DFT results

| crystal | symmetry | case | measured | method | result |
|---|---|---|---|---|---|
| LiInI2 | I41/amd | - | - | r²SCAN+rVV10 | net magnetization 0.00 μB per atom |
| WZ InP | - | - | InP (F-43m): volume = 25.41 Å³/atom (diffraction) | DFT-r2SCAN | mean atomic volume 25.8 Å³ per atom |
| LiBaPtGe | P21/m | (10-1) surface | - | DFT-PBE | surface energy 0.48 J/m2 |
| monoclinic GaAlO3 | - | - | - | r²SCAN+rVV10 | mean atomic volume 9.8 Å³ per atom |
| Rh3Cd2Ge | P-3m1 | - | - | DFT-r2SCAN | ΔEf -0.29 eV per atom |
| LiBiMgCl6 | R3 | gap: HSE06, wavelength: 589, thickness: 500 | - | an independent-particle absorption spectrum (r²SCAN+rVV10, shifted to HSE06's gap) | theoretical absorption onset relative to the band gap 0.03 eV; spread in the absorption edge across light polarizations 0.33 eV; absorption coefficient at 589 nm 0.00 per μm; theoretical maximum solar cell efficiency for a film 500 nm thick 0.0 %; refractive index at 589 nm 1.98; Δn at 589 nm 0.089 |
| Cs3LuAs2 | Pccm | - | - | r²SCAN+rVV10 | calculated density 4.84 g/cc; energy relative to competing phases 1 meV atom⁻¹; cohesive energy 3.05 eV per atom |
| H in the Cu matrix with 1000 ppm Ti solute at a temperature of 425 °C | - | - | - | VASP (PBEsol) | migration energy 0.410 eV; binding energy at the trapping site 0.100 eV; log10(D_app [m²/s]) -9.225; log₁₀ of the permeability Φ in mol/(m·s·Pa^0.5) -11.78 |
| F–Si(NH)–NH–Si(O)–CN dimers | - | - | - | DFT-PBE | energy cost of strain and steric crowding 1.74 eV per dimer; IP 6.72 eV |
| Na2ErCl4F | Immm | - | - | DFT-r2SCAN | calculated density 2.80 g/cc; energy relative to competing phases 68 meV atom⁻¹ |
| LaCuPb(10-12) surface | P63mc | - | - | DFT-r2SCAN | adsorption energy of the undissociated CH4 molecule with the r²SCAN meta-GGA -0.21 eV |
| NiSi2-contacted silicon with the Ir-first B-type interface at a doping level of 3×10²⁰/cm³ | - | - | - | VASP (PBE) | electron SBH 0.553 eV; depth of the Fermi level EF inside the slab's energy bands 0.00 eV; log10 of the p-type specific contact resistivity -9.14 Ω cm² |
| Sc5Sn4O8F7(100) surface | C2/m | - | - | r²SCAN+rVV10 | ionisation potential from a semi-local functional 5.06 eV; electron affinity (semilocal DFT) 2.81 eV |
| K3AlO3 | C2/m | - | - | DFT-r2SCAN | calculated density 2.66 g/cc; energy relative to competing phases -20 meV atom⁻¹; cohesive energy 4.27 eV per atom |
| Na3FeO4 | Fmm2 | - | - | r²SCAN+U | theoretical bandgap energy 1.04 eV |
| TlBiCl6 | P312 | (0001) surface | - | HSE06, with the vacuum from r²SCAN+rVV10 | HSE06 depth of the valence band maximum below the vacuum level 8.12 eV; depth of the HSE06 conduction band minimum below the vacuum level 5.51 eV |